{"compound": "SnCs₂I₃Br", "space_group": "No. 107", "method": "LDA", "remark": "without LO-TO splitting", "highest zone-center phonon frequency [cm⁻¹]": 128}
{"compound": "Al₂Ag₂STe₃", "space_group": "No. 5", "system": "at 1.5 gigapascals", "method": "HSE06", "remark": "without LO-TO splitting", "highest zone-center phonon frequency [cm⁻¹]": 416}
{"compound": "Ge₆S₅Se", "space_group": "No. 12", "method": "r²SCAN", "remark": "without LO-TO splitting", "highest zone-center phonon frequency [cm⁻¹]": 231}
{"compound": "AuI", "space_group": "No. 12", "method": "LDA", "remark": "without LO-TO splitting", "highest zone-center phonon frequency [cm⁻¹]": 181}
{"compound": "Al₂Ga₃BAs₆", "space_group": "No. 156", "method": "GFN1-xTB (tight binding)", "remark": "without LO-TO splitting", "highest zone-center phonon frequency [cm⁻¹]": 587}
{"compound": "SnGe2Te6", "space_group": "C2/c", "method": "r²SCAN", "remark": "without LO-TO splitting", "highest zone-center phonon frequency [cm⁻¹]": 242}
{"compound": "zinc-blende GaSb", "space_group": "F-43m", "method": "r²SCAN", "remark": "without LO-TO splitting", "highest zone-center phonon frequency [cm⁻¹]": 224, "measured": "highest zone-centre phonon 226 cm⁻¹ (by Raman scattering, on a bulk sample)"}
{"compound": "In₄NAs₂Sb", "space_group": "No. 156", "method": "GGA-PBEsol", "remark": "without LO-TO splitting", "highest zone-center phonon frequency [cm⁻¹]": 489}